When ordered Hg0.4Zn0.6S0.8Se0.2 (space group R3m, rhombohedral) is calculated with Stillinger-Weber (force field), the shear modulus (Hill average) is 26.81 GPa, the Young's modulus (Hill average) is 72.35 GPa, the elastic constant C11 is 116.2 GPa, the elastic constant C12 is 61.40 GPa, the elastic constant C13 is 59.55 GPa and the elastic constant C33 is 126.0 GPa.
We ran PET-MAD-S 1.6 (machine-learned potential) on LiAgGa2S4 (space group I-4, tetragonal) and found that its shear modulus (Hill average) is 20.98 GPa, its Young's modulus (Hill average) is 55.63 GPa, its elastic constant C11 is 72.66 GPa, its elastic constant C12 is 41.66 GPa, its elastic constant C13 is 45.57 GPa and its elastic constant C33 is 67.99 GPa.
When CuInSe2 (I-42d) is measured, the shear modulus is 21.81 GPa (polycrystal, 295 K, from pulse-echo speeds of sound). When CuInSe2 (chalcopyrite, I-42d) is measured, the Young's modulus is 68.8 GPa (ultrasound). We ran LDA on CuInSe2 (copper indium diselenide) (space group P3m1, trigonal) and found that its shear modulus (Hill average) is 19.89 GPa, its Young's modulus (Hill average) is 54.12 GPa, its elastic constant C11 is 96.19 GPa, its elastic constant C12 is 55.82 GPa, its elastic constant C13 is 39.66 GPa and its elastic constant C33 is 120.5 GPa.
When MgGeN2 (magnesium germanium nitride) (space group P3m1, trigonal) is calculated with AM05, the shear modulus (Hill average) is 72.37 GPa, the Young's modulus (Hill average) is 184.6 GPa, the elastic constant C11 is 250.0 GPa, the elastic constant C12 is 95.61 GPa and the elastic constant C13 is 65.69 GPa.
When ordered LiZn0.5Cd0.5InSe3 (space group P1, triclinic) is calculated with PET-OMAD-S (machine-learned potential), the shear modulus (Hill average) is 15.07 GPa, the Young's modulus (Hill average) is 39.96 GPa, the highest zone-centre vibration of the computed cell is 392.8 cm⁻¹, the energy of mixing from LiCdInSe3 and LiZnInSe3 in the Cm structure is 1.031 meV/atom, the Poisson's ratio (Hill average) is 0.326 and the longitudinal speed of sound in a polycrystal is 3.464 km/s.
When Re2As3P5 (space group P1) is calculated with PET-OMat-S (machine-learned potential), the shear modulus (Hill average) is 78.75 GPa, the Young's modulus (Hill average) is 194.6 GPa, the Poisson's ratio (Hill average) is 0.235, the longitudinal speed of sound in a polycrystal is 5.665 km/s, the transverse speed of sound in a polycrystal is 3.332 km/s and the elastic Debye temperature is 422.7 K.
We ran PET-OMAD-S (machine-learned potential) on HfZrCN (space group P4/mmm) and found that its shear modulus (Hill average) is 160.9 GPa, its Young's modulus (Hill average) is 393.7 GPa, its elastic constant C11 is 443.9 GPa, its elastic constant C12 is 174.3 GPa, its elastic constant C13 is 90.96 GPa and its elastic constant C33 is 530.9 GPa.
We ran PET-OMAD-S (machine-learned potential) on CsLi2TeBr (space group I4mm, tetragonal) and found that its shear modulus (Hill average) is 7.88 GPa, its Young's modulus (Hill average) is 19.89 GPa, its elastic constant C11 is 33.35 GPa, its elastic constant C12 is 5.44 GPa, its elastic constant C13 is 7.17 GPa and its elastic constant C33 is 20.94 GPa.
When ordered Mg0.2Cd0.8S0.6Te0.4 (space group R3m, rhombohedral) is calculated with MACE-MPA-0 (machine-learned potential), the shear modulus (Hill average) is 13.55 GPa, the Young's modulus (Hill average) is 36.66 GPa, the elastic constant C11 is 60.70 GPa, the elastic constant C12 is 34.57 GPa, the elastic constant C13 is 27.93 GPa and the elastic constant C33 is 71.27 GPa.
When LiSr2AuO4 (space group P4/mmm) is calculated with SevenNet-0 (machine-learned potential), the shear modulus (Hill average) is 43.63 GPa, the Young's modulus (Hill average) is 111.6 GPa, the elastic constant C11 is 211.5 GPa, the elastic constant C12 is 53.66 GPa, the elastic constant C13 is 26.18 GPa and the elastic constant C33 is 143.1 GPa.
When ScRuNiIn (space group F-43m, cubic) is calculated with MACE-MPA-0 (machine-learned potential), the shear modulus (Hill average) is 52.02 GPa, the Young's modulus (Hill average) is 138.8 GPa, the elastic constant C11 is 182.0 GPa, the elastic constant C12 is 118.2 GPa, the elastic constant C44 is 72.21 GPa and the Poisson's ratio (Hill average) is 0.334.
We ran SevenNet-0 (machine-learned potential) on ordered Mg0.25Hg0.25Zn0.5Te0.25Se0.75 (space group Cm, monoclinic) and found that its shear modulus (Hill average) is 15.42 GPa, its Young's modulus (Hill average) is 41.62 GPa, its highest zone-centre vibration of the computed cell is 264.3 cm⁻¹, its energy of mixing from MgHgZn2Se4 and MgHgZn2Te4 in the I-42m structure is 8.408 meV/atom, its Poisson's ratio (Hill average) is 0.350 and its longitudinal speed of sound in a polycrystal is 3.514 km/s.
We ran EAM (force field) on CoPd7 (space group Fm-3m) and found that its shear modulus (Hill average) is 57.01 GPa, its Young's modulus (Hill average) is 156.3 GPa, its elastic constant C11 is 245.8 GPa, its elastic constant C12 is 179.7 GPa, its elastic constant C44 is 82.12 GPa and its Poisson's ratio (Hill average) is 0.371.
When ordered GeS0.25Se0.5Te0.25 (space group Cmmm, orthorhombic) is calculated with PBEsol, the shear modulus (Hill average) is 46.85 GPa, the Young's modulus (Hill average) is 113.1 GPa, the Poisson's ratio (Hill average) is 0.207, the longitudinal speed of sound in a polycrystal is 4.687 km/s, the transverse speed of sound in a polycrystal is 2.848 km/s and the elastic Debye temperature is 335.1 K.
We ran PBEsol on NaFeO6Cl (space group P312, trigonal) and found that its shear modulus (Hill average) is 38.97 GPa, its Young's modulus (Hill average) is 99.23 GPa, its elastic constant C11 is 250.8 GPa, its elastic constant C12 is 105.7 GPa, its elastic constant C13 is 19.75 GPa and its elastic constant C33 is 59.17 GPa.
When BaSn2S3 (space group C2/c, monoclinic) is calculated with PET-OMat-S (machine-learned potential), the shear modulus (Hill average) is 8.14 GPa, the Young's modulus (Hill average) is 21.38 GPa, the Poisson's ratio (Hill average) is 0.313, the longitudinal speed of sound in a polycrystal is 2.776 km/s, the transverse speed of sound in a polycrystal is 1.449 km/s and the elastic Debye temperature is 149.6 K.